First-principles data

[GGA-PBEsol] GaAlSbAs in P3m1 (remark: doubtful: the cell and its end members may not have kept one structure): ΔE_mix vs. P3m1 GaAlSb2 and P3m1 GaAlAs2 = 15.37 meV per atom
[MACE-MPA-0 (machine-learned potential)] PbCdSe2 in P4/mmm: mean atomic volume = 26.9 Å³ per atom
[LDA] iron in Fm-3m (remark: doubtful): mean atomic volume = 9.7 Å³ per atom [measured: volume 11.58 Å³/atom (diffraction)]
[GGA-PBE] YSi2TaO8 in I-4m2, neutral interstitial hydrogen, simulation box of 36 atoms: net spin magnetic moment per cell = 1 Bohr magnetons, max. atomic spin moment m_s = 0.333 Bohr magnetons
[PET-OMat-S (machine-learned potential)] cotunnite-type calcium hydride, lanthanum substituting for calcium, 1-in-8 replacement: energy of substitution = 0.37 eV
[HSE06@PBE] hexagonal sodium antimonide (0001) in P63/mmc, 4.8 Å thick: calculated energy band gap = 1.10 eV [measured: Na3Sb (hexagonal, P63/mmc): band gap 1.1 eV (n-type photocathode)]
[HSE03] BiSb3Se6, neutral bismuth-on-antimony antisite (site 1 of 3) in a sheet, simulation box of 20 atoms: electron affinity (EA) = 4.78 eV
[r2SCAN+SOC] NbWSe3Te in P3m1 (remark: doubtful: the average over energy may be far from the value at the Fermi level itself, and can even change the other way): electronic DOS in a window of about ±0.4 eV centered on the Fermi energy = 0.432 states/eV per atom
[GGA-PBE] NbW4 (0001) in R-3m, 9.3 Å thick: electronic DOS in a window of about ±0.2 eV centered on the Fermi energy = 0.794 states/eV per atom
[GGA-PBE] ferroelectric LiTaO3 in R3c (remark: doubtful: it includes the strain energy of another functional's geometry): formation enthalpy = -2.68 eV/atom [measured: formation enthalpy -1419.2 kJ/mol (hexagonal, 298 K)]
[GGA-PBEsol] germania (1 0 0) in P43212, 5.0 Å thick: electron affinity (EA) = 5.00 eV
[GGA-PBEsol] CsKAg4Cl4IBr in Pm: unit-cell parameter a = 7.438 Å, cell parameter along the b axis = 5.681 Å, lattice constant c = 9.107 Å
[rSCAN] AgGaSbCl in R3m, (11-20) surface, 8.7 Å film: electron affinity (EA) = 3.78 eV
[r2SCAN+D3(BJ)] sodium bismuth sulfide (11-20) in R-3m, 8.0 Å thick: ionization potential (IP) = 4.92 eV
[PET-OMat-S+D3(BJ) (machine-learned potential)] BiSbSeTe2 in R3m: mean atomic volume = 31.1 Å³ per atom
[HSE03] lithium bismuthide, (0001)-oriented film, film thickness ~8 Å: calculated energy band gap = 1.28 eV
[GGA-PBEsol] Ga4Al2As5N in Pm: ΔE_mix vs. Pm Ga2AlN3 and Pm Ga2AlAs3 = 108.0 meV per atom
[HSE06@PBE] InSbSTe2 in R3m, freestanding sheet, 1-layer slab (remark: doubtful): electron affinity (EA) = 5.03 eV
[LDA] Pb3SnO4 in Pm, freestanding sheet, 1-layer slab (remark: doubtful): electron affinity (EA) = 2.86 eV
[rSCAN] Mg3SSe2 (11-20) in P3m1, 6.2 Å thick (remark: doubtful: it includes the strain energy of another functional's geometry): surface energy = 0.58 J/m²
[r²SCAN] potassium iron trifluoride in I4/mcm (remark: doubtful: the run may have ended in a false, metastable or unconverged electronic or spin state): max. atomic spin moment m_s = 3.721 Bohr magnetons [measured: KFeF3 (perovskite, Pm-3m): ordered moment 4.4 μB (for Fe, neutron diffraction)]
[r²SCAN] manganese bismuth (10-10) in P63/mmc, 7.3 Å thick: magnetization M = 1.88 μ_B/atom
[r²SCAN] delafossite PtCoO2 (11-20), 4.2 Å thick: electronic DOS in a window of about ±0.2 eV centered on the Fermi energy = 0.519 states/eV per atom, degree of spin polarisation around E_F = 44.06 %, max. atomic spin moment m_s = 2.179 Bohr magnetons
[GGA-PBE] γ-brass Ir2Zn11, neutral iridium monovacancy, simulation box of 26 atoms: electronic DOS in a window of about ±0.4 eV centered on the Fermi energy = 0.254 states/eV per atom
[r²SCAN] Hf6Se10TeS, freestanding sheet: ionization potential (IP) = 5.80 eV
[LDA] CdZn5O6 in P3m1: calculated energy gap between occupied and unoccupied states = 0.197 eV
[LDA] MgNi2O4 in I41/a, In substituting for Mg, 1 in 4: net spin magnetic moment per cell = 8.916 Bohr magnetons, max. atomic spin moment m_s = 0.869 Bohr magnetons
[MACE-MPA-0 (machine-learned potential)] CoZnAsBr in R3m (remark: doubtful: it relaxed to a cell whose proportions differ from the given one's by over 8%): formation enthalpy = -0.13 eV/atom
[optB88-vdW] LaLuRh6B4 in P6/mmm (remark: doubtful: it includes the strain energy of another functional's geometry): formation enthalpy = -0.66 eV/atom
[GGA-PBEsol] L12 Fe3Pd (1 1 1) in Pm-3m, 6.4 Å thick: mean nearest-neighbour (NN) spacing = 2.546 Å, separation of the film's two opposite outermost atomic planes = 4.320 Å, shortest interatomic distance = 2.529 Å
[PET-MAD-S 1.6 (machine-learned potential)] Bi4Se3SI4 in Pm (remark: doubtful: the cell and its end members may not have kept one structure): ΔE_mix vs. Pnma BiSI and Pnma BiSeI = 1.863 meV per atom
[revPBE+D3(BJ)] MgSiO3 in C2/m, N substituting for O (site 3 of 3), 1 in 18: calculated width of the largest electronic gap close to E_F = 2.383 eV, calculated energy gap between occupied and unoccupied states = 1.015 eV [measured: undoped MgSiO3 (enstatite, Pbca): band gap 8.8 eV (300 K, normal-incidence specular reflectance)]